First-principles data

Fr2MoAgBr6 (Fm-3m) by PBEsol → heat of formation -1.1 eV atom⁻¹
CsPd2H (Fd-3m) by PBEsol → mean atomic volume 18 A^3/atom
HfTeH$_2$ (#160) by vdW-DF-cx → minimum optical phonon frequency ω$_{min}$ at the Γ point (imaginary modes negative) 134.7 cm-1
YSi2 (P6/mmm), +2.4% uniaxial strain along [1-100] by LDA → minimum optical phonon frequency ω$_{min}$ at the Γ point (imaginary modes negative) 136.1 cm-1
GdGa$_3$O$_6$ (#146) by HSE06 → mean atomic volume 11 A^3/atom
dilithium peroxide (LiO) (#136), under 12 GPa pressure by r²SCAN+D3(BJ)-ATM → calculated band gap E$_g$ 4.0 eV [experiment: LiO (P63/mmc) at ambient pressure: optical gap = 3.0 eV (powder, 295 K, UV/Vis diffuse reflectance)]
Ag$_3$SiF$_7$ (#8) by PBEsol → calculated direct band gap 1.388 eV
WMo$_2$S$_2$Se$_4$ (#8) by rVV10 → heat of formation -0.7 eV atom⁻¹